Computed values

Crystal & Space group & Case & observed & Functional & Remark & Average volume per atom [Å3/atom] \\
\hline
Cu2GaAlO4 & Pc & - & - & PBE+D4 & - & 11 \\
Sb2O3 & Fd-3m & - & volume 17.34 Å³/atom (diffraction) & rev-vdW-DF2 & - & 17 \\
S & Pm-3m & pressurized to 4.5 GPa & S (Fddd) at ambient pressure: volume 25.76 Å³/atom (298 K, diffraction) & PBEsol & - & 16 \\
Ag2TaNbO6 & R3 & - & - & RPBE & - & 13 \\
ZrTa7C8 & P2/m & pressurized to 7.5 GPa & - & PET-OMAD-S (machine-learned potential) & - & 11 \\
EuGe2-type CaSi2 & P-3m1 & -0.75% biaxial strain in the (11-20) plane & unstrained CaSi2 (P-3m1): volume 22.25 Å³/atom (diffraction) & PBEsol & - & 21 \\
Ca3Zr3Sn2C2 & P-4m2 & - & - & PET-MAD-S 1.6 (machine-learned potential) & - & 21 \\
La2FeBiO6 & R-3 & - & - & PBE & not the ground state & 15 \\
cubic perovskite KNbO3 & - & -1% biaxial strain parallel to (001) & unstrained KNbO3 (P4mm): volume 12.98 Å³/atom (diffraction) & PBE & - & 13 \\
SnSbCl & P3m1 & pressurized to 2 GPa & - & LDA & - & 27 \\
B4AlNP4 & R3m & - & - & PBEsol & - & 12 \\
CuBiNH & R3m & - & - & LDA & - & 13 \\
zinc-blende CdS & F-43m & - & volume 24.81 Å³/atom (diffraction) & revPBE+D3 & - & 25 \\
PbSbAsO6 & P-31c & +2.4% biaxial strain parallel to (0001) & - & LDA & - & 14 \\
SnGeSb4S8 & Cm & - & - & PET-OMAD-S (machine-learned potential) & - & 24 \\
ZrTaSi2 & Pmm2 & - & - & PET-OMAD-S (machine-learned potential) & doubtful: it relaxed to a cell whose proportions differ from the given one's by over 8% & 17 \\